First-principles data

Sb$_{4}$Ta$_{2}$O$_{11}$ [P$\bar{1}$] by r²SCAN (remark: doubtful) => electron effective mass 1.12 electron masses
Sr$_{3}$Ga$_{2}$As$_{4}$ [C2/c], +0.8% (100) biaxial strain by HSE => lattice constant a 13.50 Å, lattice constant b 10.61 Å, lattice constant c 6.883 Å, density 4.732 g/cm³, mean distance to the nearest neighbour 2.693 Å, shortest distance from Ga to its first shell of neighbours 2.478 Å; vs observed: unstrained Sr3Ga2As4 (C2/c): density 4.847 g/cm³ (single crystal, 200 K, calculated from X-ray cell)
InScZnO$_{4}$ [R3m], +2% (0001) biaxial strain by WC => volume 12.9 Å³ per atom
D019 Ti$_{3}$Al, -0.5% (11$\bar{2}$0) biaxial strain by r²SCAN => lattice constant a 5.731 Å, lattice constant c 4.608 Å, density 4.303 g/cm³, mean distance to the nearest neighbour 2.805 Å, shortest distance from Ti to its first shell of neighbours 2.802 Å, longest distance from Ti to its first shell of neighbours 2.964 Å; vs observed: unstrained Ti3Al (α2 (DO19), P63/mmc): density 4.15 g/cm³; unstrained Ti3Al (α2, D0_19, P63/mmc): a = 5.782, c = 4.629 Å
PbHg$_{3}$Te$_{4}$ [P$\bar{4}$3m] by BEEF-vdW => formation energy -0.06 eV per atom
C$_{34}$H$_{20}$F$_{4}$O$_{2}$ [P$\bar{1}$], pressurized to 3 GPa by PBEsol+D3(BJ) (remark: doubtful) => hole mass (harmonic mean over directions) 1.326 m_e
PdS [P6$_{3}$/mmc] by HSE => density of states within about 0.2 eV of the Fermi level 0.350 states/eV per atom
La$_{3}$GeS$_{2}$ [C2/m], ordered C2/m structure by r²SCAN => density 5.574 g/cm³, mean distance to the nearest neighbour 3.013 Å, lattice constant a 7.408 Å, lattice constant b 12.82 Å, lattice constant c 7.368 Å, β of the conventional cell 109.6 °
Ti6GaSn [Pmm2] by PET-OMAD-S (machine-learned potential) => lowest optical phonon at the zone centre (negative if imaginary) 87.77 cm⁻¹
Ni$_{2}$Pd$_{4}$Ge$_{3}$ [Amm2], -2% (001) biaxial strain by MACE-MPA-0 (machine-learned potential) => volume 14.3 Å³ per atom
NbCo$_{6}$Ti$_{5}$ [Cmmm], pressurized to 4 GPa by r²SCAN (remark: doubtful: the average over energy may be far from the value at the Fermi level itself, and can even change the other way) => density of states within about 0.4 eV of the Fermi level 0.657 states/eV per atom
kesterite Cu$_{2}$ZnSnSe$_{4}$, +2.25% (110) biaxial strain by GGA-PBEsol => volume 23.3 Å³ per atom; vs observed: unstrained Cu2ZnSnSe4 (I-42m): volume 22.93 Å³/atom (diffraction)
NbCr$_{3}$C$_{4}$ [Pm$\bar{3}$m], -1% (001) biaxial strain by GGA-PBEsol => density 6.863 g/cm³, mean distance to the nearest neighbour 2.071 Å, shortest distance from Cr to its first shell of neighbours 2.071 Å, longest distance from Cr to its first shell of neighbours 2.095 Å, strain normal to the (001) plane 0.164 %
BaCoO$_{2}$ [P4/nmm] by PBEsol+SOC (remark: not the ground state) => calculated band gap 0.00 eV
Ga5AlP4Sb2 [P3m1] by GGA-PBEsol => formation energy -0.25 eV per atom
TaNbCN [P$\bar{1}$] by SevenNet-l3i5 (machine-learned potential) => volume 11.2 Å³ per atom
CH$_{3}$Cl$_{3}$Sn [Pnma], pressurized to 3 GPa by HSE06+D3 => longest distance from H to its first shell of neighbours 1.084 Å, change in volume -22.80 %
Mn$_{2}$NiSn$_{3}$ [Cmmm] by GGA-PBEsol (remark: without LO-TO splitting) => highest zone-center phonon 270 cm⁻¹
W3Mo2N5 [Cm], -0.5% biaxial strain in the (001) plane by PET-OMat-S (machine-learned potential) => volume 10.2 Å³ per atom
AgCuIn$_{2}$S$_{4}$ [I$\bar{4}$2m], applied [001]–[110] shear of +3.38% by HSE => calculated smallest direct gap 1.205 eV, median energy of the optical transitions 6.512 eV, energy relative to the unstrained cell 2.410 meV/atom, shear stress 1.012 GPa
Ge$_{3}$SnHf$_{2}$O$_{9}$ [P4/mmm], pressurized to 1.5 GPa by GGA-PBEsol => volume 13.1 Å³ per atom
Y5Te7 [C2/m] by r²SCAN => density of states within about 0.4 eV of the Fermi level 0.278 states/eV per atom
InNbS$_{3}$ [P2$_{1}$/m], +0.5% (100) biaxial strain by HSE06+D3(BJ) => density of states within about 0.2 eV of the Fermi level 0.146 states/eV per atom
IrCu$_{4}$Ag [P3m1] by GGA-PBEsol => volume 12.9 Å³ per atom